Compound	Symmetry	Case	Theory	Remark	Result	measured
silver chromium telluride (AgCrTe2)	R3m	-	HSE06	-	largest single-site spin moment (m_max) 3.319 μB	-
lithium nickel niobium oxide (LiNiNbO4)	P4322	-	PBE+U	-	largest single-site spin moment (m_max) 1.790 μB	-
manganese cobalt fluoride (MnCoF4)	Cmmm	uniaxially strained by +1.6% along [100]	MS2	-	largest single-site spin moment (m_max) 4.571 μB	-
barium manganese antimonide (BaMnSb2)	I4/mmm	-	HSEsol	-	largest single-site spin moment (m_max) 4.234 μB	ordered moment = 3.95 μB (for Mn, at 4 K, by neutron diffraction, on a single crystal)
sodium manganese fluoride (Na2Mn2F7)	Imm2	-	PBE+U	-	largest single-site spin moment (m_max) 4.560 μB	-
cadmium manganese oxide (Cd2MnO4)	Fmmm	-	PBEsol	-	largest single-site spin moment (m_max) 2.506 μB	-
perovskite TiFeO3	Pnma	(100)-plane biaxial strain: +2%, cell clamped out of plane	PBEsol	not the ground state	largest single-site spin moment (m_max) 3.593 μB; ⟨σ∥⟩ (tension positive) 8.239 GPa	unstrained TiFeO3 (ilmenite, R-3): ordered moment = 4 μB (for Fe)
Co3Al2GeO8	Imm2	uniaxially strained by -2.25% along [100]	HSE06	-	largest single-site spin moment (m_max) 2.499 μB	-